rhombohedral RaNiBr$_{6}$ in R-3m
functional: HSE06 hybrid DFT
remark: without LO-TO splitting
highest-frequency Γ mode without LO–TO splitting: 284 cm^-1

rhombohedral Ba$_{2}$NiGe in R3m
functional: HSE06 hybrid DFT
DOS near E$_{F}$ (about ±0.2 eV): 0.415 states/eV per atom
average Fermi velocity: 3.983 10⁵ m/s

tetragonal hafnium titanate (HfTiO$_{4}$) in I4$_{1}$md, uniaxial [001] strain of +1.2%
functional: PET-OMat-S+D3(BJ) (machine-learned potential)
remark: without LO-TO splitting
highest-frequency Γ mode without LO–TO splitting: 798 cm^-1

tetragonal AgCd$_{2}$AlTe$_{4}$ in I-42m, under an applied pressure of 1.5 GPa
functional: GGA-PBEsol
wavenumber of the lowest-lying optical phonon at the Brillouin zone centre (negative if imaginary): 26.28 cm^-1

yuanjiangite (AuSn)
functional: r²SCAN-L
remark: doubtful: it includes the strain energy of another functional's geometry
ΔE$_{f}$: -0.09 eV atom⁻¹
observed: formation enthalpy = -30.5 kJ/mol (at 273 K, by metal solution calorimetry)

BaSrAgBi in F-43m
functional: r2SCAN meta-GGA
remark: doubtful: the gap is so narrow that the bands may be inverted
electron band mass: 0.14 m_e

Al4SiC4 in P63mc, -0.75% biaxial strain in the (0001) plane
functional: GGA-PBEsol
strain energy E$_{s}$: 1.882 meV/atom
average in-plane stress (tensile positive): -3.639 GPa

orthorhombic ZrV$_{2}$Mo$_{3}$ in Cmmm, in the unit cell of TiV$_{2}$Mo$_{3}$
functional: DFT-LDA
DOS near E$_{F}$ (about ±0.2 eV): 0.915 states/eV per atom

hexagonal Mn$_{3}$Pb in P6$_{3}$/mmc
functional: GGA-PBEsol
net spin moment: 1.21 μ_B/atom

AuIrO2 in P63/mmc
functional: DFT-LDA
remark: without LO-TO splitting
highest-frequency Γ mode without LO–TO splitting: 672 cm^-1

rhombohedral GaAsO$_{3}$ in R3m
functional: DFT-LDA
ΔE$_{f}$: -1.73 eV atom⁻¹

tetragonal RbKMgH$_{4}$ in I4mm, under an applied pressure of 15 GPa
functional: r2SCAN meta-GGA
static dielectric constant κ: 5.7